First-principles data

At the r2SCAN+rVV10 level, ordered Sn₀.₅Ge₀.₅S₀.₂₅Se₀.₇₅ (space group Pm) (under biaxial strain of -3% in the (001) plane) shows a mean atomic volume of 23.8 Å³ per atom. At the CHGNet 0.3.0 (machine-learned potential) level, ordered Cd₀.₂₅Zn₀.₇₅S₀.₅Te₀.₅ (space group P-4m2) (remark: doubtful: it relaxed to a cell whose proportions differ from the given one's by over 8%) shows a mean atomic volume of 26.2 Å³ per atom. At the PBEsol level, Si₃N₂O₃ (space group Cmc2₁) shows a mean atomic volume of 9.1 Å³ per atom. At the MACE-MPA-0 (machine-learned potential) level, V4NbN5 (space group R-3m) shows a mean atomic volume of 9.0 Å³ per atom. According to r2SCAN, ordered CdS₀.₅Te₀.₅ (space group Cm) (under biaxial strain of +1% in the (010) plane) has a mean atomic volume of 30.3 Å³ per atom. At the PBE level, hexagonal CdTe (space group P6₃mc) shows a mean atomic volume of 36.8 Å³ per atom. Experimentally, CdTe (F-43m) has a volume of 34.01 Å³/atom (diffraction). At the r2SCAN+rVV10 level, SnPtS₄ (space group P-3m1) shows a mean atomic volume of 21.0 Å³ per atom. According to MS2, WIr₃ (space group Pm-3m) has a mean atomic volume of 14.2 Å³ per atom. In experiments on WIr3 (P63/mmc), the volume is 14.35 Å³/atom (diffraction). According to PBEsol, LaTi₂BiO₆ (space group R32) (under biaxial strain of -0.8% in the (0001) plane) has a mean atomic volume of 12.0 Å³ per atom. At the MACE-MPA-0 (machine-learned potential) level, NaKNb2O6 (space group R3) shows a mean atomic volume of 13.4 Å³ per atom. At the CHGNet 0.3.0+D3(BJ) (machine-learned potential) level, ordered Zr₀.₅Hf₀.₅O₂ (space group P-4m2) shows a mean atomic volume of 11.2 Å³ per atom. At the PBE level, half-Heusler TiCoSb (space group F-43m) (under biaxial strain of -1% in the (111) plane) shows a mean atomic volume of 17.0 Å³ per atom. According to PET-OMat-S (machine-learned potential), ordered Hf₀.₅Ti₀.₅Ge₀.₅Si₁.₅ (space group C2) (under biaxial strain of -2.4% in the (010) plane) has a mean atomic volume of 15.2 Å³ per atom. At the LDA level, ordered SnS₀.₆Te₀.₄ (space group I4/mmm) shows a mean atomic volume of 26.1 Å³ per atom. At the r2SCAN+rVV10 level, 4H-GeC (relaxed from P63mc) shows a mean atomic volume of 12.0 Å³ per atom. According to PBE, LiOsSi₂O₆ (space group Fm-3m) has a mean atomic volume of 11.2 Å³ per atom.